Calculations on Sn_Sb in CuPt-type GaAs0.5Sb0.5 (sublattice concentration 1/7) with DFT-PBEsol yield a lattice constant a of 4.158 Å, a lattice constant c of 20.65 Å, a mean distance from the doped site to its 4 nearest neighbours of 2.578 Å and a change in volume per atom of -0.089 %. With PET-OMAD-S (machine-learned potential), we obtain for Ag4Cu4ZnCd3 in Pmm2 a highest zone-centre vibration of the computed cell of 294.5 cm⁻¹. Calculations on ordered NiGe0.5Si0.5 in No. 11 with PET-OMat-S (machine-learned potential) (remark: without LO-TO splitting) yield a highest zone-center phonon of 374 cm-1. With WC, we obtain for ordered LiTa0.5Nb0.5O3 in No. 148 (remark: doubtful: the cell and its end members may not have kept one structure) an energy of mixing from LiNbO3 and LiTaO3 in the R-3c structure of -2.061 meV/atom. Calculations on S_N (next to 2 Hf, 1 Ti and 3 Zr) in ordered Hf0.25Zr0.5Ti0.25N in No. 10 (dopant: S, 12.5%) with optB86b-vdW yield a density of states within about 0.4 eV of the Fermi level of 0.340 states/eV per atom. Calculations on H_i× in zinc-blende cadmium sulfide in No. 216 (32-atom simulation cell, S-rich chemical potentials) with SevenNet-l3i5 (machine-learned potential) yield a formation energy of 0.7 eV. Calculations on the HfCd(110) surface in No. 129 (t_film = 8.6 Å) with DFT-PBEsol yield a calculated band gap of 0.0 eV. With MACE-MPA-0 (machine-learned potential), we obtain for the (110) surface of HfSiO4 (hafnium silicate) in No. 216 (t_film = 8.7 Å) a surface energy of 1.4 J/m2. Calculations on the C14 HfCr2(10-10) surface (t_film = 4.3 Å) with r²SCAN+rVV10 yield a density of states within about 0.2 eV of the Fermi level of 1.256 states/eV per atom. Calculations on the ordered Ta0.5Nb0.5P2(010) surface in No. 8 (t_film = 8.1 Å) with DFT-PBEsol yield a mean distance to the nearest neighbour of 2.395 Å, a distance between the film's outermost nuclei of 6.559 Å and a shortest distance between two atoms of 2.166 Å. Calculations on the ordered Mg0.5Zn0.5O(100) surface in No. 31 (t_film = 9.8 Å) with DFT-PBE yield an electron affinity of 3.6 eV. Calculations on a two-dimensional (2D) nanosheet of 1T-platinum diselenide in No. 164 (2-layer stack) with DFT (LDA) yield an ionization potential of 5.2 eV. Calculations on ordered In0.75Al0.25Sb0.625As0.375 in No. 5 with DFT-PBE yield a calculated band gap of 0.0 eV. Calculations on a two-dimensional (2D) nanosheet of Zn4Pb3GeO8 with DFT-PBE yield a calculated band gap of 1.8 eV. With PET-MAD-S 1.6 (machine-learned potential), we obtain for Cd_Zn in PdZnAl4 in No. 97 (sublattice concentration 1/4) a substitution energy of 1.1 eV. With r²SCAN+D3(BJ)-ATM, we obtain for the CaAl2Si2-type BaCd2As2(10-11) surface (t_film = 13.9 Å) a surface energy of 0.9 J/m2. Calculations on the antifluorite lithium selenide(110) surface (t_film = 4.3 Å) with MACE-MPA-0 (machine-learned potential) yield a surface energy of 0.4 J/m2. With rVV10, we obtain for V2MoO8 in No. 8 a hole mass (harmonic mean over directions) of 2.697 m_e. Calculations on As2S3 (arsenic trisulfide) in No. 62 with PBE+D3(BJ) yield an electron effective mass of 0.36 m_e. Calculations on NaTl (sodium thallide) in No. 221 with DFT-PBE yield a volume of 28 Å³/atom. As measured, NaTl (Fd-3m) has a volume of 25.97 Å³/atom (diffraction). With DFT-PBE, we obtain for the CoCuGeSi(010) surface in No. 31 (t_film = 5.6 Å) a density of states within about 0.2 eV of the Fermi level of 0.732 states/eV per atom. With vdW-DF2, we obtain for the A-lanthanum oxide(0001) surface (t_film = 12.4 Å) a surface energy of 0.8 J/m2. Calculations on the Cs6InAs3(010) surface in No. 11 (t_film = 6.5 Å) with HSE06@PBE yield a calculated band gap of 0.7 eV. Calculations on ordered Mg0.5Cd0.5S0.5Se0.5 in No. 156 with DFT (r2SCAN) (remark: doubtful: it includes the strain energy of another functional's geometry) yield a formation energy of -1.2 eV/atom. With DFT-PBE, we obtain for a film, in (10-10) orientation, of Hf (hafnium) (~11 Å thick) a work function of 3.9 eV. Calculations on the ordered Cd0.5Mg0.5Te(11-20) surface in No. 156 (t_film = 9.1 Å) with DFT-PBEsol yield a surface energy of 0.3 J/m2. With DFT-PBEsol, we obtain for HfZr2TiO8 in Amm2 a mean electronic relative permittivity of 6.082 and a long-wavelength refractive index (mean over directions) of 2.466. Calculations on PdNiSi2 in Pmc21 with DFT-PBE yield a density of states within about 0.2 eV of the Fermi level of 0.247 states/eV per atom. Calculations on the CoWP(010) surface in No. 62 (t_film = 5.6 Å) with DFT-PBE yield a mean distance to the nearest neighbour of 2.279 Å, a distance between the film's outermost nuclei of 4.197 Å and a shortest distance between two atoms of 2.194 Å. With PET-OMAD-S (machine-learned potential), we obtain for HfWCN in P3m1 (remark: without LO-TO splitting) a highest zone-center phonon of 723 cm-1. Calculations on β-zirconium monosilicide with DFT-PBE yield a calculated band gap of 0.0 eV. As measured, ZrSi (phase not stated) has a band gap of 0 eV (metallic, no gap). Calculations on Ba3Pb7Ge2 in No. 12 with DFT (LDA) (remark: doubtful: it includes the strain energy of another functional's geometry) yield a formation energy of -0.4 eV/atom.